According to DFT-PBE, SiGe (Cm) has a formation energy of 0.02 eV per atom.
Experiment gives LiCl (Fm-3m) an optical gap of 8.6 eV (lowest absorption peak). At the HSE06@PBE level, rock-salt LiCl (Fm-3m) shows a calculated band gap of 7.55 eV.
According to DFT-PBEsol, α-NbPd3 has a density of states within about 0.2 eV of the Fermi level of 0.476 states/eV per atom and a mean Fermi velocity of 4.516 10⁵ m/s.
According to PET-OMat-S (machine-learned potential), triclinic CdHgS4Zn2 (P1, No. 1) (P1 chemical order, 58% hetero-pairs) has a bulk modulus of 59 GPa.
According to DFT-PBEsol, monoclinic Al2Ba3O8Ti (Cm, No. 8) (-0.5% (001) biaxial strain) has a calculated smallest direct gap of 2.344 eV.
According to rSCAN, a two-dimensional structure of CuF2 (in the AgF2 lattice) has an electron affinity of 6.92 eV.
At the hybrid DFT (HSE06) level, a sheet of HfSe2 shows a calculated smallest direct gap of 2.238 eV.
According to DFT (r2SCAN), orthorhombic IrPtW2 (Pmm2, No. 25) has a density of states within about 0.2 eV of the Fermi level of 0.450 states/eV per atom and a mean Fermi velocity of 5.826 10⁵ m/s.